Formula & Space group & System & Method & Remark & Result & lab value \\
\hline
AuGePSe & R3m, rhombohedral & - & WC & doubtful: it includes the strain energy of another functional's geometry & enthalpy of formation 0.01 eV atom⁻¹ & - \\
SrPtGe$_2$Si & I4mm, tetragonal & - & PBEsol & - & resistivity–mean free path product in the basal plane 14.94 10⁻¹⁶ Ω m²; ρ$_{0λ}$ along c 18.64 10⁻¹⁶ Ω m²; Poisson's ratio (Voigt–Reuss–Hill average) 0.302; longitudinal wave velocity of the polycrystalline aggregate 4.448 km s⁻¹; isotropic aggregate V$_S$ 2.369 km s⁻¹; Debye temperature from elastic wave velocities 292.9 K & - \\
CaAg$_4$P$_2$ & Cmmm, orthorhombic & +1.6% biaxial strain in (001), no Poisson relaxation & r2SCAN+D3(BJ)-ATM & - & D(E) averaged from about 0.2 eV below to about 0.2 eV above E$_F$ 0.249 states/eV per atom; strain energy E$_s$ 5.717 meV per atom; average in-plane stress (tensile positive) 3.047 GPa & - \\
TiV$_2$TaC$_4$ & R3m, rhombohedral & - & PBEsol & - & enthalpy of formation -0.66 eV atom⁻¹ & - \\
LiCuS & Cmcm & - & LDA & - & calculated band gap E$_g$ 0.77 eV & LiCuS (phase not stated): optical gap 2.5 eV (assuming forbidden direct transition, sputtered film, optical transmission and reflection) \\
TaRh$_2$In & Fm$\bar{3}$m, cubic & - & HSE06 & without LO-TO splitting & highest optical phonon frequency at Γ 186 cm^-1 & - \\
Sc$_2$ZrAg$_3$ & P4/mmm, tetragonal & at the lattice parameters of Sc$_2$ZrPd$_3$ & vdW-DF-C09 & - & D(E) averaged from about 0.2 eV below to about 0.2 eV above E$_F$ 0.954 states/eV per atom & - \\
Ba$_2$InO$_3$Br & P4/nmm, tetragonal & +1% isotropic strain within the (001) plane & r²SCAN & - & out-of-plane strain normal to (001) -1.068 % & - \\
CsCuPo & P4/nmm, tetragonal & - & PBEsol & - & atomic volume 33.0 Å³ per atom & - \\
Pd$_2$Ni$_4$ZnCd$_5$ & I4/mmm, tetragonal & external pressure of 4.5 GPa & HSE12s & - & atomic volume 14.6 Å³ per atom & - \\
NbVRu & I4mm, tetragonal & - & HSE06 & - & D(E) averaged from about 0.2 eV below to about 0.2 eV above E$_F$ 0.573 states/eV per atom; average v$_F$ 4.934 10⁵ m/s & - \\
scandium(III) selenide & C2/c, monoclinic & - & GAM & - & calculated band gap E$_g$ 0.65 eV & Sc2Se3 (Fddd): band gap 2.13 eV \\
NaTaSe$_2$ & P$\bar{6}$m2, hexagonal & - & SCAN+rVV10 & - & enthalpy of formation -0.99 eV atom⁻¹ & - \\
Mg2SnGeS6 & R3 & - & PBEsol & - & enthalpy of formation -0.75 eV atom⁻¹ & - \\
ReAg$_8$ & I4/mmm, tetragonal & at the lattice parameters of RePt$_8$ & vdW-DF2 & - & net magnetization 0.19 μ_B/atom & - \\
ZrNbP & I4/mmm & - & PET-OMat-S (machine-learned potential) & - & elastic constant C$_{44}$ 86.92 GPa; Poisson's ratio (Voigt–Reuss–Hill average) 0.353 & - \\
CaWO4 & I41/a & -1% uniaxial strain along [001] & PBEsol & without LO-TO splitting & highest optical phonon frequency at Γ 906 cm^-1 & unstrained CaWO4 (scheelite, I41/a): highest zone-centre phonon 912 cm⁻¹ (quoted from earlier observation) \\
Rb$_2$CaMgF$_6$ & Fm$\bar{3}$m, cubic & external pressure of 1.5 GPa & HISS & without LO-TO splitting & highest optical phonon frequency at Γ 495 cm^-1 & - \\
HfZr$_2$Se$_3$Te$_3$ & P3m1, trigonal & external pressure of 1.5 GPa & LDA & - & D(E) averaged from about 0.2 eV below to about 0.2 eV above E$_F$ 0.259 states/eV per atom & - \\
B2 NiMn & Pm$\bar{3}$m, cubic & +1.5% [001] uniaxial strain & PBEsol & - & lowest zone-center optical phonon frequency (negative if imaginary) 256.6 cm^-1 & - \\
lonsdaleite silicon & - & under uniaxial strain of +1% in the [0001] direction, other dimensions fixed & GFN1-xTB (tight binding) & without LO-TO splitting & highest optical phonon frequency at Γ 433 cm^-1 & unstrained Si (4-layer polytype, P63/mmc): highest zone-centre phonon 516 cm⁻¹ (powder, Raman at room temperature) \\
SrRuCuSi$_2$ & I$\bar{4}$m2, tetragonal & - & HSE06 & - & calculated band gap E$_g$ 0.00 eV & - \\
Hg$_4$STe$_3$ & Pmm2, orthorhombic & - & PET-MAD-S 1.6 (machine-learned potential) & - & lowest zone-center optical phonon frequency (negative if imaginary) 15.97 cm^-1 & - \\
TbSCl & P4/nmm, tetragonal & - & SevenNet-0 (machine-learned potential) & - & bulk modulus 78 GPa & - \\
lanthanum yttrium oxide & P$\bar{3}$m1, trigonal & external pressure of 5 GPa & PET-OMat-S (machine-learned potential) & - & κ$_l$,avg (300 K) 3.738 W m⁻¹ K⁻¹; phonon thermal conductivity perpendicular to the c-axis at 300 K 3.788 W m⁻¹ K⁻¹; κ$_L$,c(300 K) 3.639 W m⁻¹ K⁻¹; mean phonon thermal conductivity κ$_{ph}$ at 300 K, excluding phonon-isotope scattering 3.740 W m⁻¹ K⁻¹ & - \\
NiAg$_3$ & Pmmm, orthorhombic & - & HSE06 & without LO-TO splitting & highest optical phonon frequency at Γ 195 cm^-1 & - \\
NiCu2Sn4 & C2/m & +2% uniaxial strain along [001], other dimensions held & r²SCAN & - & lowest zone-center optical phonon frequency (negative if imaginary) 71.54 cm^-1 & - \\
TiPtAl & P6$_3$/mmc, hexagonal & +1.2% [11$\bar{2}$0] uniaxial strain & PET-MAD-S 1.6 (machine-learned potential) & - & strain energy E$_s$ 1.300 meV per atom; stress along the uniaxial loading direction (positive for tension) 2.207 GPa & - \\
Cs$_2$MgBr$_4$ & I4/mmm, tetragonal & - & LDA & doubtful: it includes the strain energy of another functional's geometry & enthalpy of formation -1.96 eV atom⁻¹ & - \\
Ba$_3$Ti$_2$Se$_6$ & I4/mmm, tetragonal & - & PBEsol & - & bulk modulus 48 GPa & - \\
K$_2$AlH$_5$ & P4/mmm, tetragonal & - & PET-MAD-S 1.6+D3(BJ) (machine-learned potential) & - & atomic volume 15.0 Å³ per atom & - \\
YTi$_2$TaO$_8$ & I$\bar{4}$m2, tetragonal & - & LDA & - & CBM effective mass 1.01 m₀ & - \\